How well do first-principles methods describe wurtzite MgTe?

Band gap: experiment: 3.49 eV (β, wurtzite, direct) | calculated: GW (G0W0@r²SCAN) 4.08 eV; LDA 2.27 eV; PBE0 3.95 eV; GW (G0W0@HSE06) 4.16 eV; GW (G0W0@PBE) 3.69 eV; PBE 2.37 eV; r²SCAN 3.16 eV; QSGW 4.43 eV; GW (G0W0@LDA) 3.42 eV; GW (G0W0@PBEsol) 3.48 eV; rSCAN 3.09 eV; PBEsol 2.39 eV; HSE06 3.31 eV; PBE0@PBE 3.82 eV
Density: experiment: 3.85 g/cm³ (wurtzite); 3.86 g/cm³ (hexagonal) | calculated: LDA 3.879 g/cm³; HSEsol 3.81 g/cm³; r²SCAN 3.73 g/cm³; HSE06 3.73 g/cm³; HSE06+D3 3.94 g/cm³; PBE 3.659 g/cm³; PBEsol 3.775 g/cm³; r²SCAN+rVV10 3.77 g/cm³; r²SCANh 3.75 g/cm³
Static dielectric constant: experiment: 6.1 (β, wurtzite) | calculated: PBEsol 7.931; AM05 7.911; PBE+D3(BJ) 7.751; LDA 7.857; HSE06 7.4; PBE 7.996; r²SCAN+D3(BJ)-ATM 7.211; r²SCAN and r²SCAN+rVV10 7.23; r²SCAN+rVV10 7.2; PBE+D3 7.775; r²SCAN 7.3; HSEsol 7.4
Lattice constant a: experiment: 4.54 Å (wurtzite, 298 K); 4.53 Å (wurtzite); 4.52 Å (wurtzite) | calculated: B3LYP 4.624 Å; PBE+D3 4.542 Å; r²SCANh 4.575 Å; LDA 4.512 Å; HSE06 4.576 Å; vdW-DF-cx 4.588 Å; r²SCAN+D3 4.55 Å; PBE0 4.583 Å; BLYP 4.658 Å; r²SCAN 4.573 Å; vdW-DF2 4.66 Å; PBEsol 4.562 Å; LAK 4.616 Å; PBE 4.607 Å
Lattice constant c: experiment: 7.395 Å | calculated: OFR2 7.369 Å; r²SCANh 7.425 Å; HSEsol 7.372 Å; vdW-DF2 7.64 Å; r²SCAN 7.451 Å; PBE 7.499 Å; vdW-DF3-opt2 7.44 Å; SCAN 7.424 Å; LDA 7.332 Å; PBE0 7.43 Å; PBE+D3 7.385 Å; HSE06 7.441 Å; rev-vdW-DF2 7.455 Å; PBEsol 7.413 Å